{"compound": "ReW2N3", "space_group": "P4/mmm, #123", "method": "r2SCAN meta-GGA", "volume [Å³ per atom]": 11}
{"compound": "Sr2AuN", "space_group": "Cmcm", "method": "DFT (PBE)", "magnetic moment [μB per atom]": 0.0}
{"compound": "rock-salt CsI", "method": "r2SCAN+rVV10", "magnetic moment [μB per atom]": 0.0}
{"compound": "Pb3Mg3HfO14S2", "space_group": "P321, #150", "method": "DD-r2SCANH with spin-orbit coupling", "calculated band gap [eV]": 5.7}
{"compound": "Sn2Co6Mn3As", "space_group": "P-3m1, #164", "method": "r2SCAN meta-GGA", "largest atomic moment [μB]": 3.42, "magnetisation [T]": 1.23, "size of the spin polarisation at Fermi level [%]": 72, "lead of parallel spins over the best other order [meV per magnetic atom]": 96}
{"compound": "Sn2FeMnSr2", "space_group": "P4/nmm, #129", "method": "r2SCAN meta-GGA", "density [g/cm³]": 5.29, "energy above competing phases [meV/atom]": 146, "cohesive energy [eV/atom]": 3.39, "states at Fermi level [per eV per atom]": 0.03}
{"compound": "MoO3", "space_group": "Ama2, #40", "method": "r2SCAN+rVV10", "calculated least direct gap [eV]": 2.82, "lab value": "MoO3 (orthorhombic alpha-MoO3, Pnma): smallest direct gap 3.2 eV (nanostructure, diffuse reflectance spectroscopy)"}
{"compound": "Ac2CoReO6", "space_group": "P21/c", "method": "r2SCAN meta-GGA", "volume [Å³ per atom]": 13}
{"compound": "MnCo2CaO6", "space_group": "P-6c2, #188", "method": "r2SCAN meta-GGA", "calculated band gap [eV]": 1.9}
{"compound": "PtMg3O5", "space_group": "C2/m, #12", "method": "r2SCAN meta-GGA", "volume [Å³ per atom]": 11}
{"compound": "WFe4Al3", "space_group": "Im-3m", "system": "compare: mixture", "method": "DFT (PBE)", "band gap in PBE [eV]": 0.00}
{"compound": "Ni4VSi", "space_group": "Pmn21, #31", "method": "r2SCAN meta-GGA", "density [g/cm³]": 7.98, "cohesive energy [eV/atom]": 4.99, "states at Fermi level [per eV per atom]": 0.728}